First-principles data

With DFT-r2SCAN, we obtain for tetragonal Na2NbVN4 in P4mm a formation energy per atom of -0.90 eV/atom. With r2SCAN+rVV10, we obtain for triclinic ordered K0.5Na0.5AsTe2 in P1 a formation energy per atom of -0.42 eV/atom. With r2SCAN+rVV10, we obtain for hexagonal yttrium tribromide (YBr3) in P63/m a formation energy per atom of -2.10 eV/atom. Measurements on YBr3 (R-3) find a formation enthalpy of -845.6 kJ/mol, or -2.191 eV/atom (298 K, solution calorimetry in 4 N HX). Calculations on orthorhombic MoPd3Cu2H in Pmm2 with DFT-r2SCAN yield a formation energy per atom of -0.03 eV/atom. Calculations on tetragonal BiPtCl in P4/nmm with r2SCAN+rVV10 yield a formation energy per atom of -0.58 eV/atom. With DFT-r2SCAN, we obtain for rhombohedral cuprous hexafluoroantimonate (CuSbF6) in R-3 a formation energy per atom of -2.18 eV/atom. Calculations on tetragonal ordered Mg0.5Zn0.5O in I41/amd with DFT-r2SCAN yield a formation energy per atom of -2.26 eV/atom. With DFT-r2SCAN, we obtain for tetragonal NaB5C in I4/mmm a formation energy per atom of -0.18 eV/atom.